| Formula | Space group | Case | Theory | Remark | Result | experimental value |
|---|---|---|---|---|---|---|
| Sn2GeTe4 | #2 | Al substitutional on Sn (Al_Sn), 1 in 10 | r²SCAN | - | energy of substitution -0.42 eV | - |
| Pt2CoRh6 (100) surface | #12 | 5.4 Å film | r²SCAN | - | density of electronic states g(E) within roughly 0.2 eV on either side of the Fermi level 1.125 states/eV per atom; spin polarisation near the Fermi level -24.36 %; largest local magnetic moment (spin contribution) 2.382 Bohr magnetons | - |
| Ru6ScP4 | #187 | - | r²SCAN | - | a 6.887 Å; lattice parameter c 3.651 Å | a = 6.9, c = 3.625 Å (single crystal, single-crystal X-ray diffraction) |
| Al2Cu2SSe3 | #5 | - | DFT-LDA | doubtful: it includes the strain energy of another functional's geometry | formation energy from the elements -0.66 eV/atom | - |
| Cd2HgS2Se | Imm2 | (010) surface, 6.3 Å film | r²SCAN | - | theoretical VBM–CBM gap 1.53 eV | - |
| NbTa4Ti2 | #2 | neutral Ta-on-Ti antisite defect (Ta_Ti), 35-atom cell | GGA-PBEsol | - | density of electronic states g(E) within roughly 0.4 eV on either side of the Fermi level 1.439 states/eV per atom | - |
| NiAs-type TiS | - | Ta substitutional on Ti (Ta_Ti), 1 in 18 | mBEEF | doubtful: it includes the strain energy of another functional's geometry | energy of substitution 1.48 eV | - |
| Mo2WTa2 | #42 | neutral Ta monovacancy (V_Ta) (next to 4 Mo and 4 Ta), 35-atom cell | r2SCAN+SOC | - | density of electronic states g(E) within roughly 0.4 eV on either side of the Fermi level 0.648 states/eV per atom | - |
| AgNCO | #11 | nanosheet, 1 layer | HISS | - | theoretical VBM–CBM gap 4.42 eV | - |
| SnAg4 (110) surface | #87 | 4.6 Å film | MS-PBEl | doubtful | density of electronic states g(E) within roughly 0.2 eV on either side of the Fermi level 0.429 states/eV per atom | - |
| karrooite (MgTi2O5) | Cmcm | V substituting for Ti, 1 in 12 | HSE | - | a 3.716 Å; b-axis lattice constant 9.679 Å; lattice parameter c 10.00 Å; average bond length at the dopant site (6 nearest neighbors) 1.953 Å; atomic volume change ΔΩ/Ω_0 -0.238 % | - |
| mullite-type Fe4Bi2O9 | - | - | MS-B86bl | not the ground state | largest local magnetic moment (spin contribution) 3.992 Bohr magnetons | ordered moment 3.52 μB (single crystal, for Fe, 15 K, single-crystal neutron diffraction) |